compound, symmetry, system, functional, remark, result, experimental value
wurtzite Zn0.67Mg0.33O with Al on 4.17% of the cation sites and compensating vacancies on 2.08% of the cation sites, -, "stress-free, one quasi-random Zn29Mg16Al2O48 cell", r2SCAN+rVV10, not checked against measurements, lattice parameter a 3.233 angstrom; lattice parameter c 5.143 angstrom, -
Ba-substituted polar orthorhombic ZrO2 with Ba on 6.25% of cation sites and 3.12% of the O sites vacant to compensate it, -, "(001)-oriented film at -2% biaxial strain, single Zr30Ba2O62 special quasirandom structure", DFT (PBEsol), not checked against measurements, lattice parameter a 5.193 angstrom; lattice parameter b 4.948 angstrom; lattice parameter c 5.202 angstrom, -
C11b Hf2Cu, -, -, DFT (PBEsol), -, lattice parameter a 3.139 angstrom; c 11.008 angstrom, "a = 3.17, c = 11.133 Å (X-ray powder diffraction)"
wurtzite AlN with 33.3% Lu on the cation sublattice, -, "(0001)-oriented film at +2% biaxial strain, single Al32Lu16N48 special quasirandom structure", r2SCAN+rVV10, not checked against measurements, lattice parameter a 3.378 angstrom; lattice parameter c 4.993 angstrom, -
Pd2Be, "I4/mmm, no. 139", -, DFT (r2SCAN), -, lattice parameter a 2.754 angstrom; c 9.793 angstrom, "a = 2.75, c = 9.715 Å (295 K, powder X-ray diffraction)"
zincblende GaN with 8.33% Y cation substitution, -, "zero external stress, random alloy modelled by one Ga44Y4N48 SQS", DFT (PBEsol), not checked against measurements, lattice parameter a 4.558 angstrom, -
zincblende AlN with 18.8% Zr and 6.25% charge-compensating vacancies on the cation sublattice, -, "zero external stress, random alloy modelled by one Al36Zr9N48 SQS", r2SCAN+rVV10, not checked against measurements, lattice parameter a 4.472 angstrom, -
YCu2Sn2, "P4/nmm, no. 129", -, DFT (r2SCAN), -, lattice parameter a 4.345 angstrom; c 10.723 angstrom, -